Simulation summary

DFT-r2SCAN run on Si2C3 (C2/m) finished: mean atomic volume = 10 Å³/atom
DFT-PBEsol run on CsEuTe2 (P63/mmc) finished: mean atomic volume = 40 Å³/atom
MACE-MPA-0 (machine-learned potential) run on Al3 In3 P5 Sb1 (P3m1, trigonal), +1.5% biaxial strain parallel to (10-10) finished: mean atomic volume = 25 Å³/atom
DFT-HSE06 run on Al4 As1 In1 P1 Sb3 (P1, triclinic) finished: mean atomic volume = 27 Å³/atom
DFT-r2SCAN run on Hf2 Pd1 Si2 (C2/m, monoclinic) finished: mean atomic volume = 17 Å³/atom
DFT-HSE06 run on HgPb2ZnSeTe3 (Pmm2) finished: mean atomic volume = 38 Å³/atom
DFT-PBEsol run on Al2 Cu4 Nb1 Ti1 (P4/mmm, tetragonal) finished: mean atomic volume = 14 Å³/atom
MACE-MPA-0 (machine-learned potential) run on Fe3Co4Si (I41/amd) finished: mean atomic volume = 11 Å³/atom
DFT-PBEsol run on La5 Sb8 Y3 (R-3m, rhombohedral), +2.25% biaxial strain parallel to (0001) finished: mean atomic volume = 32 Å³/atom
DFT-PBEsol run on In3 O7 V1 (R3m, rhombohedral), -2% biaxial strain parallel to (0001) finished: mean atomic volume = 14 Å³/atom
HSE12 run on F9 Mn1 Ti2 (P-3m1, trigonal) finished: mean atomic volume = 15 Å³/atom
DFT-PBEsol run on Co1 Pt1 Ru2 Si5 (P3m1, trigonal) (remark: doubtful: it relaxed to a cell whose proportions differ from the given one's by over 8%) finished: mean atomic volume = 14 Å³/atom
BEEF-vdW run on zinc diphosphide (R3m, rhombohedral), -1% biaxial strain parallel to (11-20) finished: mean atomic volume = 16 Å³/atom; vs experiment: unstrained ZnP2 (P43212): volume = 19.82 Å³/atom (diffraction)
HSE06+D3(BJ) run on C12H12N2Te2 (P-1, triclinic), at 6 gigapascals finished: mean atomic volume = 9 Å³/atom; vs experiment: C12H12N2Te2 (P-1) at ambient pressure: volume = 11.63 Å³/atom (93 K, diffraction)
DFT (LDA) run on Tl6 Zr1 (Fm-3m, cubic) finished: mean atomic volume = 26 Å³/atom
DFT-PBEsol run on Al2 Ge2 K1 Na1 (P4mm, tetragonal) finished: mean atomic volume = 23 Å³/atom
DFT-HSE06 run on tetragonal silver gallium sulfide, +0.8% biaxial strain parallel to (110) finished: mean atomic volume = 22 Å³/atom; vs experiment: unstrained AgGaS2 (I-42d): volume = 21.30 Å³/atom (diffraction)
PET-OMat-S (machine-learned potential) run on Ca2 Co2 Cu1 O5 (Amm2, orthorhombic), -1% biaxial strain parallel to (001) finished: mean atomic volume = 12 Å³/atom
DFT-r2SCAN run on TiNb9 (P4/mmm) finished: mean atomic volume = 18 Å³/atom
DFT-r2SCAN run on Al1 In1 N5 Y3 (R3m, rhombohedral) finished: mean atomic volume = 13 Å³/atom
DFT-r2SCAN run on Fe1 Hf2 Si1 (Amm2, orthorhombic) (remark: doubtful: the cells may be in different spin or electronic states, so their differences needn't come from the stated change) finished: mean atomic volume = 17 Å³/atom
PET-OMAD-S (machine-learned potential) run on Ta15Ru (Pm-3m), at 2.5 GPa finished: mean atomic volume = 17 Å³/atom
DFT-r2SCAN run on yttrium heptatantalate (P-6c2, hexagonal), +1.5% biaxial strain parallel to (0001) finished: mean atomic volume = 13 Å³/atom
MEAM (force field) run on L10 NiFe (P4/mmm, tetragonal), +2.25% [110] uniaxial strain finished: mean atomic volume = 12 Å³/atom; vs experiment: unstrained NiFe (P4/mmm): volume = 11.49 Å³/atom (diffraction)